## C [Fd-3m], -3% axial strain along [001] at fixed cross-section
GW (G0W0@PBEsol) results
computed smallest direct gap: 6.844 eV
measured: unstrained C (diamond, Fd-3m): smallest direct gap 7.02 eV (single crystal, 295 K, reflectance)

## GeP, two-dimensional structure, under an in-plane biaxial strain of +2.25%
DFT-LDA results
total energy per atom referenced to zero strain: 9.663 meV per atom
average in-plane stress (tensile positive): 2.117 N/m

## W2TeO9 [Cmmm], -1.2% uniaxial strain along [001]
DFT (PBEsol) results
lattice parameter a: 7.400 Å
lattice parameter b: 12.70 Å
c-axis lattice parameter: 3.759 Å
density ρ: 6.013 g/cm^3
average nearest-neighbor distance ⟨dNN⟩: 1.893 Å
minimum distance from O to its nearest neighbors: 1.879 Å

## NiCu [Pm-3m]
DFT (PBEsol) results
net spin moment: 0.11 μB/atom

## AlYO3 [P3m1]
DFT (PBEsol) results
atomic volume: 11.8 Å³/atom
measured: AlYO3 (P63/mmc): volume 12.34 Å³/atom (diffraction)

## Al5InGa2Sb2As6 [Pm], -1% uniaxial strain parallel to [010]
r²SCAN+rVV10 results
remark: doubtful
effective mass of electrons: 0.11 m0

## TeO2 [Pmc2_1]
PBE+D3(BJ) results
atomic volume: 15.4 Å³/atom
measured: TeO2 (P41212): volume 14.66 Å³/atom (diffraction)

## SnF4 [I4/mmm], biaxially strained by -1.6% in the (001) plane
SCAN results
directionally averaged hole effective mass (harmonic mean): 2.921 m0

## W2SSe3 [P3m1]
optB88-vdW results
atomic volume: 20.5 Å³/atom

## Ga4SbAs2P [P-42m]
mBJ results
effective mass of electrons: 0.12 m0

## CdMnSe2 [Cm], +1.5% uniaxial strain along [001]
DFT (r2SCAN) results
largest on-site spin moment: 4.231 μB

## CoNi2Cu2 [R3m], biaxially strained by +1% in the (0001) plane
DFT (PBE) results
DOS near EF (about ±0.2 eV): 0.997 states/eV per atom
spin polarization ratio near the Fermi energy: -62.30 %
largest on-site spin moment: 1.668 μB
total energy per atom referenced to zero strain: 2.546 meV per atom
avg. in-plane stress (+ = tension): 3.474 GPa

## ZrTe2O8, sheet, on the lattice of ZrMo2O8
revPBE results
E_vac − E_CBM: 6.36 eV

## HfWTi2Si4 [Pm], +0.8% uniaxial strain parallel to [100]
DFT (PBEsol) results
d_max from Si to its first coordination shell: 2.825 Å
strain averaged over the two transverse directions: -0.226 %

## Pb2TiSnO6 [Pmm2]
MACE-MPA-0 (machine-learned potential) results
atomic volume: 13.7 Å³/atom

## CuCl2 [P4/mmm]
DFT-LDA results
E_form: -0.38 eV per atom
measured: CuCl2 (C2/m): formation enthalpy -220.1 kJ/mol, or -0.7604 eV/atom (298 K)

## CuAl3 [Pm-3m]
EAM (force field) results
Voigt–Reuss–Hill shear modulus: 75.33 GPa
polycrystalline Young's modulus (Hill): 198.9 GPa
total-energy difference E − E_C2/m: -26.85 meV per atom
isotropic Poisson ratio (VRH): 0.320
vL (polycrystal): 8.071 km/s
transverse acoustic velocity vT in polycrystalline form: 4.150 km/s

## Ti3CoPd2Ge3 [Amm2], +0.75% shear strain between [010] and [001]
PET-OMat-S (machine-learned potential) results
total energy per atom referenced to zero strain: 0.143 meV per atom
σ_shear: 0.436 GPa

## Co2NiSi6 [P-3m1], biaxially strained by +2.4% in the (11-20) plane
DFT (PBE) results
lattice parameter a: 3.842 Å
c-axis lattice parameter: 9.574 Å
density ρ: 4.784 g/cm^3
average nearest-neighbor distance ⟨dNN⟩: 2.326 Å
minimum distance from Si to its nearest neighbors: 2.315 Å
d_max from Si to its first coordination shell: 2.797 Å

## VTaO4 [Cmc21]
DFT (r2SCAN) results
effective mass of electrons: 1.52 m0

## SnSe2, sheet
DFT (PBEsol) results
average two-dimensional elastic modulus E2D: 59.22 N/m

## NbMnPb2Si2 [C2/m]
DFT (PBEsol) results
E_form: 0.24 eV per atom

## Na3SI [Pm-3m], R32 phase prior to relaxation
PBEsol+D3 results
total-energy difference E − E_Pm-3m: -0.09 meV per atom

## HfGeO4 [Cmmm]
DFT (PBE) results
remark: without LO-TO splitting
highest Γ-point phonon frequency: 774 1/cm